First-principles data

HISS predicts that La₃Cd₂ (I4/mmm, No. 139) has a V/N of 33.0 A^3/atom.
PBEsol+D3 gives ordered Mg₀.₆Cd₀.₄Se (I4̄m2, No. 119) a V/N of 26.6 A^3/atom.
GFN1-xTB (tight binding) predicts that ordered Sn₀.₃₇₅Ge₀.₂₅Si₀.₃₇₅ (P3m1, No. 156) (under 1 GPa pressure) has a V/N of 25.9 A^3/atom.
LDA gives NaAg₃ZrTe₄ (P4̄3m, No. 215) a V/N of 30.4 A^3/atom.
r²SCAN-L predicts that PdNiO₂ (R3̄m, No. 166) ((0001) plane strained biaxially by -1%) has a V/N of 10.6 A^3/atom.
r²SCAN predicts that Mn₂CoSn (F4̄3m, No. 216) has a V/N of 14.9 A^3/atom.
HSE06 predicts that Fr₆O₂IBr (P6̄m2, No. 187) has a V/N of 43.2 A^3/atom.
PET-OMat-S+D3(BJ) (machine-learned potential) gives rutile SnO₂ (P4₂/mnm, No. 136) (uniaxially strained by +1.2% along [100]) a V/N of 12.5 A^3/atom. When unstrained SnO2 (P42/mnm) is measured, the volume is 11.91 Å³/atom (diffraction).
GFN1-xTB (tight binding) predicts that Pb₃CdTe₄ (Pmmm, No. 47) ((001) plane strained biaxially by -1%) has a V/N of 29.5 A^3/atom.
PET-OMat-S+D3(BJ) (machine-learned potential) gives LaScIn2N4 (C2/m) a V/N of 13.7 A^3/atom.
r²SCAN gives ordered Ga₀.₇₅Al₀.₂₅N (I4̄2m, No. 121) (uniaxially strained by -1.5% along [001]) a V/N of 11.1 A^3/atom.
rVV10 gives Mg₂V₂IBr₇ (Cm, No. 8) (remark: not the ground state) a V/N of 27.3 A^3/atom.